compound; space group; system; functional; remark; result; measured
tetragonal AlNi2Mo; P4/mmm, No. 123; -; PET-OMAD-S (machine-learned potential); without LO-TO splitting; highest phonon wavenumber at q = 0 (without LO–TO splitting) 337 cm⁻¹; -
tetragonal AlMn2Si; P4/mmm, No. 123; -; HSE; doubtful: the cells may be in different spin or electronic states, so their differences needn't come from the stated change; magnetic moment per atom 0.73 Bohr magnetons per atom; -
tetragonal PdPtAgTa; I-4m2, No. 119; fixed TaRhPtPd cell; r²SCAN; -; "mean NN distance 2.766 angstrom; mean distance d_avg of the 12 nearest atoms from the Ag site 2.775 angstrom"; -
tetragonal Ni2LaB2C; I4/mmm, No. 139; -; vdW-DF; -; density of states within about 0.2 eV of the Fermi energy 0.378 states/eV per atom; -
cubic GeS2; Pa-3, No. 205; -; r2SCAN+D3(BJ); -; "density 4.316 g/cm3; mean NN distance 2.433 angstrom; a 5.948 angstrom; minimum Ge–neighbor distance d_min 2.433 angstrom"; GeS2 (orthorhombic, Fdd2): density 3.01 g/cm³ (298 K)
hexagonal VHfSe2Te2; P-6m2, No. 187; -; PBEsol+DMFT; -; "highest long-lived on-site d-electron moment in the paramagnetic (PM) phase 0.959 μB; instantaneous d-shell moment (maximum over sites) 2.036 μB; quasiparticle mass enhancement 1.738"; -
rhombohedral Co4P4SeS3; R3, No. 146; -; GGA-PBEsol; -; "reciprocal of the direction-averaged inverse hole effective mass 0.450 mₑ; GH 132.9 GPa; modulus of elasticity (Hill average) 317.1 GPa; Γ-point frequency of the computational cell's topmost phonon branch 454.9 cm⁻¹; ΔE_mix vs. P213 CoPS and P213 CoPSe 12.22 meV atom⁻¹; Hill-averaged Poisson ratio 0.193"; -
tetragonal MgCN2; I-4m2, No. 119; -; GGA-PBEsol; -; average volume per atom 14.0 Å³/atom; -
VMoSi4; C2/m; -; rev-vdW-DF2; doubtful: it includes the strain energy of another functional's geometry; formation enthalpy -0.43 eV per atom; -
hexagonal MgCa5; P-62m, No. 189; -; GGA-PBEsol; doubtful; bulk resistivity at room temperature 47.7 μΩ-cm; -
monoclinic Sn2Be2P3As; C2, No. 5; +1.2% equibiaxial strain in (001); SevenNet-0+D3(BJ) (machine-learned potential); -; average volume per atom 20.1 Å³/atom; -
orthorhombic PbCdGeO4; Pmc2_1, No. 26; +1.6% equibiaxial strain in (100); r²SCAN; -; average volume per atom 14.3 Å³/atom; -
rhombohedral ScNaSeTe; R3m, No. 160; -; PET-MAD-S 1.6+D3(BJ) (machine-learned potential); -; minimum optical phonon frequency ω_min at the Γ point (imaginary modes negative) 111.8 cm⁻¹; -
monoclinic PtV4; C2/m, No. 12; -; MACE-MPA-0 (machine-learned potential); -; average volume per atom 13.8 Å³/atom; -
rhombohedral NbCaO3; R-3c, No. 167; -; TASK; -; computed energy gap 0.00 eV; -
rhombohedral TiSrO3; R-3, No. 148; +3% equibiaxial strain in (10-10); r²SCAN; without LO-TO splitting; highest phonon wavenumber at q = 0 (without LO–TO splitting) 687 cm⁻¹; unstrained TiSrO3 (cubic perovskite, Pm-3m): highest zone-centre phonon 544 cm⁻¹ (single crystal, 300 K, infrared ellipsometry)
orthorhombic SnPb2S3; Immm, No. 71; +1.5% equibiaxial strain in (010); SCAN; -; average volume per atom 26.4 Å³/atom; -
rhombohedral NbScCa2O6; R-3, No. 148; -; SevenNet-l3i5 (machine-learned potential); doubtful: the cell is unstable against strain in DFT; bulk modulus K 145 GPa; -
orthorhombic Zn4YMg; Immm, No. 71; -; GGA-PBEsol; -; "density of states within about 0.2 eV of the Fermi energy 0.442 states/eV per atom; GH 36.35 GPa; modulus of elasticity (Hill average) 92.79 GPa; Hill-averaged Poisson ratio 0.276; vL (polycrystal) 4.528 km/s; polycrystalline shear wave velocity 2.518 km/s"; -
cubic Ni2LiSb; Fm-3m, No. 225; -; HSE; without LO-TO splitting; highest phonon wavenumber at q = 0 (without LO–TO splitting) 401 cm⁻¹; -
tetragonal AuPt5; P4/mmm, No. 123; -; HSE12; -; computed energy gap 0.00 eV; -
triclinic In6N2P2SbAs; P1, No. 1; -; PET-MAD-S 1.6 (machine-learned potential); -; "polycrystalline shear wave velocity 2.356 km/s; θD from elastic constants 274.3 K"; -
VPt; P4/mmm; -2% uniaxial strain along [001]; GGA-PBEsol; -; average volume per atom 13.7 Å³/atom; unstrained VPt (P4/mmm): volume 14.08 Å³/atom (diffraction)
orthorhombic SiS; Cmc2_1, No. 36; -; DFT-LDA; -; average volume per atom 21.0 Å³/atom; -